DFT results

Hf3ZrO [P1, #1], neutral interstitial O (O_i), 30-atom cell, μ_i = μ_i(pure element) | MACE-MPA-0 (machine-learned potential) | defect formation enthalpy ΔH_f -5.47 eV
Ti2MoSb (110) surface [P4/mmm, #123], 4.8 Å thick film | DFT-r2SCAN | mean nearest-neighbor separation 2.595 Å | film thickness measured between the outermost atomic centers 3.276 Å | shortest nearest-neighbor distance 2.479 Å
plutonium trichloride [P63/m, #176], La substituting for Pu (La_Pu), substitution level 1/6 | LDA+U (remark: doubtful) | near-Fermi-level density of states (DOS, window half-width ≈ 0.4 eV) 0.229 states/eV per atom | spin polarization near the Fermi level 100 %
BaRhPt2Ga4 [R-3m, #166], neutral vacancy on the Pt sublattice (V_Pt), 32-atom cell, μ_i = μ_i(pure element) | DFT-r2SCAN | defect formation enthalpy ΔH_f 2.00 eV
Mg4Pd3In [P4/mmm], Tl substituting for In, 25% Tl | DFT-r2SCAN | near-Fermi-level density of states (DOS, window half-width ≈ 0.4 eV) 0.322 states/eV per atom
CoO8Cl2, Br substituting for Cl (Br_Cl) in a sheet, substitution level 1/6 | HSE12s | calculated largest E_g near the Fermi energy 5.553 eV | calculated ε(lowest unoccupied) − ε(highest occupied) 5.553 eV | net magnetic moment of the simulation cell (spin only) 9 Bohr magnetons | maximum atom-resolved spin moment 2.793 Bohr magnetons
TaNb2Mo3 [Amm2, #38] | PET-OMAD-S (machine-learned potential) | compression modulus 206 GPa
ordered PtS0.6SeTe0.4 [P3m1, #156], O substituting for S (O_S) (site 3 of 3), substitution level 1/9 | r2SCAN+D3(BJ) | near-Fermi-level density of states (DOS, window half-width ≈ 0.4 eV) 0.219 states/eV per atom
tricobalt boride [I-42m, #121] | DFT-PBEsol | near-Fermi-level density of states (DOS, window half-width ≈ 0.4 eV) 1.081 states/eV per atom | spin polarization near the Fermi level -48.36 % | maximum atom-resolved spin moment 1.302 Bohr magnetons [experiment: Co3B (Pnma): ordered moment 1.116 μB (for Co, saturation magnetization)]
Hg2Zn5Se7 [Imm2], Sb substituting for Hg, 1 in 4 | DFT-r2SCAN | energy of substitution 1.91 eV
Ni8Sn2Sb (001) surface [Immm, #71], 16.4 Å thick film | N12 | near-Fermi-level density of states (DOS, window half-width ≈ 0.2 eV) 0.686 states/eV per atom
Hf3Se4Te2 [C2/m, #12], free-standing 2D crystal, 1L | rVV10 | cleaving energy 0.38 J/m^2
Co4PtNi3 (11-20) surface [R3m, #160], 3.8 Å thick film | DFT-r2SCAN | surface energy per unit area 2.29 J/m^2
LaCo2Pt2Si [Cmmm, #65] | DFT-PBEsol | calculated band gap 0.00 eV
LaCuGa [P-62m], (10-10) surface, 6.1 Å film | DFT-r2SCAN | surface energy per unit area 1.14 J/m^2
Rh2In2Sn (100) surface [P4/mbm, #127], 7.1 Å thick film | DFT-HSE06 | near-Fermi-level density of states (DOS, window half-width ≈ 0.2 eV) 0.480 states/eV per atom